Calculated properties

monoclinic CuSbS₃ (C2/m, No. 12); PBEsol; formation energy per atom: -0.04 eV/atom
Au2Cu2SnSb (I4mm); r2SCAN+D3(BJ)-ATM+SOC; formation energy per atom: -0.03 eV/atom
orthorhombic Nb₂Mn₂FeAl (Cmcm, No. 63); PET-OMat-S (machine-learned potential); formation energy per atom: -0.28 eV/atom
cubic NaHgPbSb (F4̄3m, No. 216); MACE-MPA-0 (machine-learned potential); formation energy per atom: -0.17 eV/atom
monoclinic Co₅NiAl₆ (P2/m, No. 10); r2SCAN; formation energy per atom: -0.58 eV/atom
hexagonal Y₂PTe (P6₃/mmc, No. 194); LDA (remark: doubtful: it includes the strain energy of another functional's geometry); formation energy per atom: -1.69 eV/atom
NiCoRuSi2 (Pmma); r2SCAN; formation energy per atom: -0.37 eV/atom
tetragonal ordered CdS₀.₈Se₀.₂ (I4̄, No. 82); r2SCAN+rVV10; formation energy per atom: -0.81 eV/atom
orthorhombic MgZn₂Se₂Te (Cmc2₁, No. 36); r2SCAN; formation energy per atom: -0.94 eV/atom
trigonal SrMgAu₂Ge₂ (P3̄m1, No. 164); PET-MAD-S 1.6 (machine-learned potential); formation energy per atom: -0.54 eV/atom
hexagonal Co₂Al₅ (P6₃/mmc, No. 194); optB86b-vdW (remark: doubtful: it includes the strain energy of another functional's geometry); formation energy per atom: -0.47 eV/atom; vs experiment: formation enthalpy = -294 kJ/mol (ε)
cubic CoSe₂ (Fd3̄m, No. 227); LDA (remark: doubtful: it includes the strain energy of another functional's geometry); formation energy per atom: -0.33 eV/atom; vs experiment: CoSe2 (phase not stated): formation enthalpy = -118.4 kJ/mol, or -0.409 eV/atom (298.15 K, direct synthesis calorimetry)
triclinic BaGe₇As₃P₉ (P1, No. 1); SevenNet-l3i5 (machine-learned potential); formation energy per atom: -0.17 eV/atom
orthorhombic CuC₂N₃ (Cmcm, No. 63); HSE06+D3(BJ); formation energy per atom: 0.37 eV/atom
Mg2Ge2S3Te3 (Cm); MACE-MPA-0 (machine-learned potential) (remark: doubtful: it relaxed to a cell whose proportions differ from the given one's by over 8%); formation energy per atom: -0.43 eV/atom
orthorhombic TiTaNi₂Si₄ (Pmm2, No. 25); RPA@r2SCAN; formation energy per atom: -0.31 eV/atom
tetragonal NiSi (P4/mmm, No. 123); LDA (remark: doubtful: it includes the strain energy of another functional's geometry); formation energy per atom: -0.30 eV/atom; vs experiment: NiSi (Pnma): formation enthalpy = -86.3 kJ/mol
tetragonal CdSnBi₂ (I4̄2d, No. 122); BEEF-vdW (remark: doubtful: it includes the strain energy of another functional's geometry); formation energy per atom: 0.09 eV/atom
trigonal Li₂IrBr₆ (P3̄1m, No. 162); r2SCAN+D3(BJ); formation energy per atom: -1.13 eV/atom
orthorhombic LaFe₂PN (Cmcm, No. 63); LDA (remark: doubtful: it includes the strain energy of another functional's geometry); formation energy per atom: -1.08 eV/atom
triclinic Ba₈ZnHg₃As₂P₆ (P1, No. 1); r2SCAN (remark: doubtful: it includes the strain energy of another functional's geometry); formation energy per atom: -1.02 eV/atom
CsCuF3 (I4/mcm); r2SCAN; formation energy per atom: -2.29 eV/atom
InGaS2 (C2/c); HSE06 (remark: doubtful: it includes the strain energy of another functional's geometry); formation energy per atom: -0.61 eV/atom
Ca4Ag4Te4I3Cl (Cm); r2SCAN+D3(BJ); formation energy per atom: -1.34 eV/atom